DFT results

r²SCAN gives GaLa₅Zn₂ [I4/mcm] a volume per atom of 30 Å³ per atom. r2SCAN+U gives KInPuCl5 [P-1] a volume per atom of 34 Å³ per atom. r²SCAN predicts that FeNi₂Pt₆ [P4₂/mnm] has a volume per atom of 14 Å³ per atom. r2SCAN+U predicts that K2Co(HPO3)2·2H2O [C2/m] has a volume per atom of 12 Å³ per atom. Measurements on it find a volume of 11.56 Å³/atom (295 K, diffraction). r²SCAN predicts that Y3Cu2Ga3 [Cmcm] has a volume per atom of 20 Å³ per atom. r²SCAN gives AuF₈K₅ [I4̄] a volume per atom of 17 Å³ per atom. r²SCAN gives C₂GeV₄ [R3̄m] a volume per atom of 11 Å³ per atom. r²SCAN gives RhSn₂Ti₆ [P6̄2m] a volume per atom of 18 Å³ per atom. r²SCAN gives Fe2Co2Al7 [C2/m] a volume per atom of 13 Å³ per atom. r²SCAN predicts that P₂Sc₄Se [R3̄m] has a volume per atom of 21 Å³ per atom. r2SCAN+U gives CoMg₄O₅ [P1̄] a volume per atom of 9 Å³ per atom. r²SCAN gives Au₄Ca₅ [P2₁/c] a volume per atom of 26 Å³ per atom. In the lab, it shows a volume of 26.10 Å³/atom (diffraction). r2SCAN+rVV10 gives C14H14Cl2N4Zn [P21] a volume per atom of 10 Å³ per atom. r2SCAN+rVV10 predicts that Ag₂MnSe₄Sn [Pmn2₁] has a volume per atom of 27 Å³ per atom. r²SCAN predicts that Au₂InMg [P2/m] has a volume per atom of 19 Å³ per atom. r²SCAN predicts that CuIn₂Nb [P4/mmm] has a volume per atom of 18 Å³ per atom. r²SCAN gives Ti2Co2Rh2ZnAl [P-4m2] a volume per atom of 13 Å³ per atom. r²SCAN gives Ca₂Ga₂Sr [P4/mbm] a volume per atom of 30 Å³ per atom. r²SCAN predicts that Li₄O₆RuZn [C2] has a volume per atom of 9 Å³ per atom. r²SCAN gives CoLa₇Pt₄ [Cm] a volume per atom of 29 Å³ per atom. r²SCAN predicts that Hf2MnRh [Fm-3m] has a volume per atom of 16 Å³ per atom. r²SCAN gives HfO₆ScTa [P4₂nm] a volume per atom of 12 Å³ per atom. r²SCAN gives Al₂NbO₉Sr₃ [P3̄m1] a volume per atom of 12 Å³ per atom. r²SCAN predicts that Al₃AuY₂ [Cm] has a volume per atom of 21 Å³ per atom. r²SCAN gives CoPtSc₂ [P4/mmm] a volume per atom of 17 Å³ per atom. r²SCAN predicts that Cu₂In₃Sr [P6/mmm] has a volume per atom of 22 Å³ per atom. r²SCAN gives GaPd₆V [P4/mmm] a volume per atom of 15 Å³ per atom. r²SCAN gives Ag₂BiPd₈ [C2/m] a volume per atom of 16 Å³ per atom. r2SCAN+rVV10 predicts that CoSc₆Te₅ [C2/m] has a volume per atom of 25 Å³ per atom. r²SCAN predicts that ErHo₅N₆ [C2/m] has a volume per atom of 14 Å³ per atom. r²SCAN gives GaTi₁₂Zn₃ [P4/mmm] a volume per atom of 16 Å³ per atom. r2SCAN+rVV10 predicts that CdCl₆LaTl [P3̄1c] has a volume per atom of 32 Å³ per atom.